At the r²SCAN+U+rVV10 level, monoclinic CuTcBr6 (space group C2/m) shows a mean atomic volume of 27 Å3/atom.
According to r2SCAN, hexagonal Ti6FeP2 (space group P-62m) has a mean atomic volume of 15 Å3/atom.
According to r²SCAN+rVV10, orthorhombic CsGdHgS3 (space group Cmcm) has a mean atomic volume of 28 Å3/atom.
At the r2SCAN level, TiCoNi2 (space group I4/mmm) shows a mean atomic volume of 12 Å3/atom.
At the r²SCAN+U level, trigonal NaCaCeCl6 (space group P-31c) shows a mean atomic volume of 29 Å3/atom.
At the r²SCAN+rVV10 level, Tl3PaU3Te8 (space group R-3m) shows a mean atomic volume of 37 Å3/atom.
According to r2SCAN, rhombohedral Zr3Fe5Co3Al (space group R3m) has a mean atomic volume of 14 Å3/atom.
As measured, CsClO4 (F-43m) has a volume of 21.01 Å³/atom (diffraction). According to r2SCAN, cubic caesium perchlorate (space group F-43m) has a mean atomic volume of 20 Å3/atom.